Simulation summary

formula; symmetry; case; theory; remark; result; experiment
ordered Hf0.8Zr0.2Se2; C2/m; freestanding sheet, 2-layer-thick film; PBE+D3(BJ); -; CBM depth below vacuum 5.09 eV; -
ordered CdS0.5Se0.5; P3m1; Mg atom occupying a Cd lattice site (site 3 of 6), sublattice concentration 1/18; DFT (PBEsol); -; substitution energy E_sub -1.48 eV; -
antimony (Sb); C2/m; Ge on a lattice site, biaxial ε_∥ = +0.75% on (11-20), 12.5% Ge; DFT (PBEsol); doubtful; near-Fermi-level density of states (DOS, window half-width ≈ 0.4 eV) 0.351 states/eV per atom; -
Ca2BaSb2(11-20) slab; P-3m1; 5.1 Å thick film; HSE06@PBE; -; calculated lowest direct band-gap energy E_dir 1.939 eV; -
SnPbSr6O2; P4/mmm; -; DFT (LDA); -; enthalpy of formation -1.69 eV/atom; -
Ga2InP2As(100) slab; Imm2; 6.1 Å thick film; HSE06@PBE; -; CBM depth below vacuum 4.41 eV; -
BiSbSe3; -; sheet; LAK; -; E_vac − E_VBM 5.80 eV; -
ordered MoS1.5Se0.5; P3m1; neutral O interstitial defect, 24-atom simulation cell; HSE06@PBE; -; "calculated largest eigenvalue gap in the neighborhood of the Fermi level 0.939 eV; calculated energy separation between the highest filled and lowest empty states 0.939 eV"; MoS1.5Se0.5 (alloy, P63/mmc): optical gap = 1.79 eV (1 layer, photoluminescence)
VNb2CN2; I4/mmm; neutral vanadium vacancy defect, 30-atom simulation cell; DFT (PBE); -; "mean radial shift ⟨Δr⟩ of the defect's first neighbours (negative if inward) 0.053 Å; maximum host-atom displacement Δr_max 0.122 Å"; -
wurtzite copper iodide(10-10) slab; -; 3.7 Å thick film; DFT (PBE); -; "nearest-neighbor distance averaged over all atoms 2.550 Å; slab thickness between the outermost nuclei 1.709 Å; minimum interatomic distance 2.550 Å"; -
In3GaSc2N6; Cm; -; rSCAN; doubtful: it includes the strain energy of another functional's geometry; enthalpy of formation -0.75 eV/atom; -
PtHfSi; F-43m; neutral Pt vacancy defect, 24-atom simulation cell; PBE0; -; "calculated largest eigenvalue gap in the neighborhood of the Fermi level 1.537 eV; calculated energy separation between the highest filled and lowest empty states 1.537 eV"; -
sulfur (S); Pm-3m; (11-20) facet, 12.5 Å thick film; DFT (PBEsol); -; surface formation energy 0.33 J m-2; -
Pd; Fm-3m; Ag substituting for Pd, 6.25% Ag; DFT (PBEsol); doubtful; near-Fermi-level density of states (DOS, window half-width ≈ 0.4 eV) 1.498 states/eV per atom; -
Cu3TaSe2S2; Cmm2; -; r2SCAN+rVV10; -; calculated energy band gap 1.87 eV; -
rutile-type chromium dioxide; -; neutral O vacancy defect, 24-atom simulation cell; LAK; -; "near-Fermi-level density of states (DOS, window half-width ≈ 0.4 eV) 0.282 states/eV per atom; spin polarization near the Fermi level 100 %; total magnetic moment per cell 18 μ_B; largest atomic spin magnetic moment 2.509 μ_B"; -
AuAlAsBr; Cc; (010) surface, 22.8 Å film; DFT (PBE); -; E_vac − E_VBM 5.24 eV; -
Sn2InAu; P4mm; Ag atom occupying an Au lattice site, Ag doping level: 25%; DFT (PBEsol); doubtful; near-Fermi-level density of states (DOS, window half-width ≈ 0.4 eV) 0.413 states/eV per atom; -
SiGeN2O; P21; -; DFT (PBE); -; "density ρ 3.642 g/cm3; nearest-neighbor distance averaged over all atoms 1.708 Å; lattice parameter a 5.411 Å; b 5.029 Å; lattice parameter c 5.428 Å; angle β between the conventional lattice vectors a and c 116.7 °"; -
ordered In0.5Al0.5P0.5As0.5(010) slab; Pm; 18.4 Å thick film; DFT (PBEsol); -; surface formation energy 0.69 J m-2; -
ordered Cd0.5Zn0.5Cl2; P2/m; -; PBE+D3(BJ); -; lowest optical phonon frequency at Γ (imaginary shown as negative) 54.32 cm⁻¹; -
FeRu; -; film, in (110) orientation,, ca. 8 Å thick, outermost ruthenium exchanged for rhodium; DFT (PBE); -; "near-Fermi-level density of states (DOS, window half-width ≈ 0.2 eV) 1.476 states/eV per atom; spin polarization near the Fermi level 12.88 %; largest atomic spin magnetic moment 3.040 μ_B"; -
VTiO4; Cm; -; r2SCAN+rVV10; -; net spin moment 0.17 Bohr magnetons per atom; -
InGa3B2P6; P3m1; neutral H interstitial, 36-atom cell, from the pure elements; DFT (LDA); doubtful: it includes the strain energy of another functional's geometry; ΔE_f -0.17 eV; -
zircon-type lanthanum vanadate; -; N atom occupying an O lattice site, N doping level: 12.5%; mBJ; -; "total magnetic moment per cell 1 μ_B; largest atomic spin magnetic moment 0.590 μ_B"; -
CaS; I4/mmm; neutral S vacancy, under -1.5% of biaxial strain in the (001) plane, 32-atom cell, Ca-rich; DFT (PBEsol); doubtful: it includes the strain energy of another functional's geometry; ΔE_f 0.44 eV; -
molybdenum (Mo); Im-3m; -; EAM (force field); -; compression modulus 261 GPa; bulk modulus = 272.5 GPa (298 K, isothermal)
nickel diantimonide (NiSb2); Pnnm; (010) facet, 15.9 Å thick film; DFT (PBE); -; WF 4.43 eV; -
cassiterite (tin dioxide); -; (110) facet, 6.8 Å thick film; TPSS; doubtful: it includes the strain energy of another functional's geometry; surface formation energy 0.97 J m-2; -
ordered Ga0.6Al0.4P(11-20) slab; R3m; 7.8 Å thick film; r2SCAN+D3(BJ); -; E_vac − E_VBM 5.79 eV; -
SnGaTe2(110) slab; P4/mmm; 15.2 Å thick film; DFT (LDA); -; calculated energy band gap 0.00 eV; -
In2NP(11-20) slab; P3m1; 5.8 Å thick film; DFT (PBE); -; "nearest-neighbor distance averaged over all atoms 2.236 Å; slab thickness between the outermost nuclei 4.719 Å; minimum interatomic distance 2.088 Å"; -